{"formula": "tetragonal bismuth oxyselenide (Bi2O2Se)", "sg": "I4/mmm", "case": "-3% biaxial strain in the (110) plane", "observed": "unstrained Bi2O2Se (I4/mmm): volume 18.49 Å³/atom (diffraction)", "xc": "GGA-PBEsol", "cell volume per atom [Å³ per atom]": 17}
{"formula": "orthorhombic cobalt nickel vanadium silicide (CoNi3V2Si6)", "sg": "Fmm2", "xc": "AM05", "cell volume per atom [Å³ per atom]": 13}
{"formula": "Sn2Bi2Te2S3", "sg": "Cm", "xc": "SevenNet-l3i5 (machine-learned potential)", "cell volume per atom [Å³ per atom]": 31}
{"formula": "Sr2CuO2F2", "sg": "I4/mmm", "xc": "HSE", "cell volume per atom [Å³ per atom]": 14}
{"formula": "rhombohedral indium lutetium aluminum selenide (In2LuAlSe6)", "sg": "R3", "xc": "GGA-PBEsol", "cell volume per atom [Å³ per atom]": 24}
{"formula": "hexagonal carborundum (SiC)", "sg": "P-6m2", "case": "at 4 GPa", "observed": "SiC (24-layer polytype, R3m) at ambient pressure: volume 10.37 Å³/atom (diffraction)", "xc": "rev-vdW-DF2", "cell volume per atom [Å³ per atom]": 13}
{"formula": "Mg3CdTe4", "sg": "P-43m", "xc": "GGA-PBEsol", "cell volume per atom [Å³ per atom]": 34}
{"formula": "tetragonal rhenium silicide (Re3Si4)", "sg": "I4/mmm", "case": "at 4 GPa", "xc": "HISS+SOC", "cell volume per atom [Å³ per atom]": 13}
{"formula": "rhombohedral Zn5SeTe4", "sg": "R3m", "xc": "GGA-PBEsol", "cell volume per atom [Å³ per atom]": 27}
{"formula": "tetragonal silver mercury tin sulfide (Ag2HgSnS4)", "sg": "I-42m", "xc": "r²SCAN", "cell volume per atom [Å³ per atom]": 25}
{"formula": "Ge2S2SeTe", "sg": "P3m1", "xc": "LDA", "cell volume per atom [Å³ per atom]": 21}
{"formula": "monoclinic MgCdTeS", "sg": "Cm", "xc": "PET-MAD-S 1.6 (machine-learned potential)", "cell volume per atom [Å³ per atom]": 29}